formula; space group; system; theory; remark; result; measured
GdSi; Pnma; -; DFT-LDA; in its own antiferromagnetic order; net spin moment 0.00 μB/atom; saturation moment per atom 3.65 μB (single crystal, in a saturating field, 4.2 K, pulsed-field magnetization up to 40 T)
GeO3Sr; Pm-3m; -; HSEsol; -; "isotropic shear modulus 144 GPa; Young's modulus of a randomly oriented polycrystal 352 GPa; aggregate Poisson's ratio 0.220; elastic tensor component C11 362 GPa; elastic tensor component C12 133 GPa; elastic tensor component C13 133 GPa"; -
AlO(OH); Pmn21; -; r2SCAN+D4; -; bulk elastic modulus 179 GPa; bulk modulus 162.9 GPa (single crystal, Brillouin scattering)
Ba2CuO6Te; C2/m; -; rev-vdW-DF2; -; spin moment of copper 0.52 μ_B; -
δ-MoN; P63mc; -; DFT-LDA; -; volume 9.7 Å³ per atom; volume 10.01 Å³/atom (diffraction)
rock-salt YbS; Fm-3m; -; optB88-vdW; -; formation energy -2.29 eV per atom; formation enthalpy -97.9 kcal/mol (298 K)
Ga2S5Sn2; Pna21; -; revPBE; -; calculated bandgap 1.89 eV; Ga2S5Sn2 (orthorhombic): band gap 2.02 eV
alpha-O6SrTa2; -; at the r2SCAN geometry; G₀W₀@HSE06; -; calculated lowest direct bandgap 5.68 eV; band gap 4.4 eV (orthorhombic)
AlC3Nb4; P63/mmc; -; HSE06+D3; -; volume 12.3 Å³ per atom; -
Cl3HgTl; Pnma; -; r2SCAN+D3; D3 may have made this false; volume 27.6 Å³ per atom; -
FeMo2O8Rb; P-3m1; -; r2SCAN+rVV10; -; cohesion energy 5.47 eV per atom; -
orthorhombic perovskite NaO3Os; -; -; r²SCAN; -; cohesion energy 4.96 eV per atom; -
argyrodite-type Ag8S6Si; Pna21; -; revTPSS; it relaxed far from the starting structure; formation energy -0.14 eV per atom; -
Rh2Si; Pnma; -; optB88-vdW; -; net spin moment 0.00 μB/atom; -
Ag3O4V; C2/c; -; r2SCAN+rVV10; -; cohesion energy 4.50 eV per atom; -
GdIr2; Fd-3m; -; r²SCAN; -; formation energy -0.83 eV per atom; formation enthalpy -210 kJ/mol (powder, direct synthesis calorimetry)
Ag2Gd; I4/mmm; -; PET-OMATPES (a learned potential that was trained on r2SCAN), at its own relaxed structure and not DFT's; -; volume 21.8 Å³ per atom; volume 21.84 Å³/atom (diffraction)
ZnTa2O6; P42/mnm; -; r2SCANh; -; ε∞ 4.79; -
IrAs3; Im-3; -; PBE+D3; -; lattice parameter a 8.499 Å; a = 8.467 Å
B2 AgSc; -; -; HSEsol; -; lattice parameter a 3.395 Å; a = 3.412 Å (experimental lattice constant quoted from earlier work)
CoP3 skutterudite; -; -; B3LYP; -; calculated bandgap 0.59 eV; optical gap 0.45 eV (at an unstated temperature)
green phase BaCuO5Sm2; -; -; DFT-LDA; -; formation energy -2.95 eV per atom; -
C15 Co2Nb; -; -; rVV10; -; formation energy -0.17 eV per atom; formation enthalpy -13.7 kcal/mol, or -0.198 eV/atom (298 K)
beta-AuTi3; -; -; revTPSS; -; formation energy -0.36 eV per atom; -
cristobalite-like BO4P; -; -; GGA-PBE; -; "lattice parameter a 4.435 Å; c-axis length 6.708 Å"; a = 4.332, c = 6.64 Å (high-cristobalite type, X-ray diffraction)
FeAl2O4; Fd-3m; -; revPBE+D3; D3 may have made this false; formation energy -2.40 eV per atom; formation enthalpy -1969 kJ/mol (298 K)
perovskite CoF3K; Pm-3m; -; r2SCAN+U, harmonic; without LO-TO splitting; top zone-centre optical mode 446 cm^-1; highest zone-centre phonon 423 cm⁻¹ (at room temperature, by infrared reflectivity, on a single crystal)
fcc Ni; -; -; GGA-PBE; -; "elastic tensor component C33 280 GPa; elastic tensor component C44 131 GPa; elastic tensor component C66 131 GPa"; C44 124 GPa (single crystal, resonant frequency in saturating field)
zircon-type O4VYb; -; -; optB86b-vdW; -; "lattice parameter a 7.080 Å; c-axis length 6.257 Å"; a = 7.02, c = 6.23 Å (ZrSiO4 type)
ZnCr2O4; Fd-3m; -; r2SCAN0; -; "isotropic shear modulus 89.3 GPa; Young's modulus of a randomly oriented polycrystal 235 GPa; aggregate Poisson's ratio 0.317; elastic tensor component C11 305 GPa; elastic tensor component C12 169 GPa; elastic tensor component C13 169 GPa"; -
CrSi; P213; -; BEEF-vdW; -; lattice parameter a 4.595 Å; a = 4.607 Å
body-centered orthorhombic BeH2; -; -; r²SCAN; -; bulk elastic modulus 26 GPa; -